DFT results

Calculations on the (11-20) surface of rhombohedral V3Cr3Ga2 (R32, #155) (terminated by 2 V, with 2 Ga beneath and, on the other side, V-terminated, with Cr beneath) with r2SCAN yield a mean surface energy of 2.27 J/m² and a mean tensile surface stress averaged over directions of 0.3 N/m.
Calculations on the (110) surface of BaMn2Si2O7 (C2/c) (ending in O over O and O, from the bulk band edges) with HSE06 yield an electron affinity of 1.92 eV.
With r²SCAN with HSE06 band edges, we obtain for the point defect P_S in rhombohedral CuGePS (R3m, #160) a transition level above valence band (0/-1) of 0.13 eV and a transition level below conduction band (0/-1) of 0.51 eV.
Calculations on C on O's site in delafossite CuGaO2 (R-3m) with r²SCAN with HSE06 band edges yield an emission width at 300 K (electron capture at charge 0) of 0.43 eV.
Calculations on the (20-1) surface of monoclinic Y4TiO4Se4 (C2/m, #12) (Se-terminated, with Y beneath, from the bulk band edges) with r2SCAN yield an ionization potential of 5.86 eV.
Calculations on the point defect Cr_Cd in orthorhombic Cd4TeSe3 (Pmm2, #25) (Wyckoff position 2h (0.5, 0.26, 0.54)) with r²SCAN+rVV10 with HSE06 band edges yield a unpaired electrons (charge +1) of 3 and a unpaired electrons (charge 0) of 4.
Calculations on C_O-H_i in bixbyite diindium trioxide with HSE06 (remark: C_O–H_i(+7) may not be converged; shallow levels aren't counted) yield a highest stable charge of 7 e.
Calculations on monoclinic CoVSe4 (Cm, #8) with r²SCAN+rVV10 yield an exfoliation energy of 24.0 meV/Å², an exfoliation energy of 78 meV/atom, a layer step in vacuum level of 0.01 eV, a layer thickness between outermost nuclei of 3.27 Å and a layer spacing in the crystal of 5.93 Å.
Calculations on Ta_Sn-V_Sn in tetragonal rutile tin(IV) oxide with r2SCAN (remark: Ta_Sn–v_Sn(+1) can rearrange into a lower defect; the host may rearrange around Ta_Sn–v_Sn(+1); the host may rearrange around Ta_Sn–v_Sn(0); Ta_Sn–v_Sn can rearrange into a lower defect) yield a transition level above valence band (+1/0) of 0.40 eV.
Calculations on fluorine interstitial migration in wurtzite zinc monoxide (q=-1) with CCSD(T) embedded in RPA+ (remark: this method missed its lab check) yield a migration barrier (within the (0 0 1) plane) of 0.87 eV.
With r2SCAN, we obtain for the (21-34) surface of rhombohedral In3AlO6 (R-3, #148) (In2O3-terminated, with In2Al2O6 beneath) a filled surface states above valence top of 0.90 eV, an empty surface states below conduction bottom of 0.35 eV and a tensile surface stress averaged over directions of 1.1 N/m.
With r²SCAN+rVV10 with HSE06 band edges, we obtain for the point defect As_i in luzonite-type In3GaAs4 (P-43m, #215) (defect formation energy minimized over growth conditions) a formation energy with Fermi level in mid gap of 2.34 eV.
In the lab, CsHgF3 (Pm-3m) shows a volume of 19.09 Å³/atom (diffraction). With r2SCAN, we obtain for cubic perovskite CsHgF3 (Pm-3m, #221) a volume of 19.3 Å³ per atom.
Calculations on the point defect F_O in low cordierite Mg2Al4Si5O18 (Wyckoff position 8l (0.25, 0.54, 0)) with r²SCAN with HSE06 band edges yield a transition level above valence band (+1/-1) of 5.11 eV and a transition level below conduction band (+1/-1) of 1.61 eV.
Calculations on the point defect Zr_Y in trigonal yttrium(III) fluoride (P-3c1, #165) (defect formation energy minimized over growth conditions) with r²SCAN with HSE06 band edges yield a formation energy with Fermi level at valence band top (charge +1) of -6.05 eV, a formation energy with Fermi level at valence band top (charge 0) of 1.12 eV, a formation energy with Fermi level at valence band top (charge -1) of 9.59 eV, a formation energy with Fermi level at valence band top (charge -2) of 18.36 eV and a formation energy with Fermi level at valence band top (charge -3) of 27.21 eV.
Calculations on the (010) surface of orthorhombic In5As3S3 (Pmm2, #25) (InAs-terminated, with InAs and InS beneath, from the bulk band edges) with HSE06 yield an electron affinity of 4.09 eV.
Calculations on copper interstitial migration in 3C-carborundum (F-43m, #216) (q=+1) with HSE06 yield a migration barrier (in all three dimensions) of 1.69 eV.
Calculations on the (100) surface of monoclinic CuMnTe4 (P2/m, #10) (Te-terminated, with Te and CuMn beneath) with r²SCAN+rVV10 yield a surface energy of 0.28 J/m².
Calculations on the (001) surface of K2PaF7 (C2/c) (ending in half a plane of F over half a plane of F and F, from the bulk band edges) with r2SCAN yield an electron affinity of 4.89 eV.
Calculations on the point defect S_F in monoclinic LiHo3Ge2O8F2 (C2/c, #15) with r²SCAN with HSE06 band edges (remark: further charges may be stable) yield an emission width at 300 K (electron capture at charge 0) of 0.68 eV.
With r2SCAN, we obtain for a random alloy of YScO3 (Ia-3) a mixing energy of 31.6 meV/atom, an interaction parameter of 0.316 eV per shared site, a density of 4.52 g/cm³ and a volume above Vegard's law of 0.1 %.
With r2SCAN, we obtain for a random alloy of Sc0.375Y0.625VO4 (I41/amd) a mean nearest neighbour distances (Sc–O) of 2.27 Å and a mean nearest neighbour distances (Y–O) of 2.35 Å.
With r2SCAN, we obtain for the (010) surface of monoclinic Bi2Si2O7 (C2/m, #12) (Bi-terminated, with 2 O beneath) a tensile surface stress averaged over directions of 1.5 N/m.
Calculations on B/Ta site exchange in orthorhombic Ta3B4 (Immm, #71) (charge: 0) with r2SCAN (remark: ends as another defect, in which an exchanged atom lies far from the site that it was given) yield an energy to exchange two nearby atoms of 8.81 eV.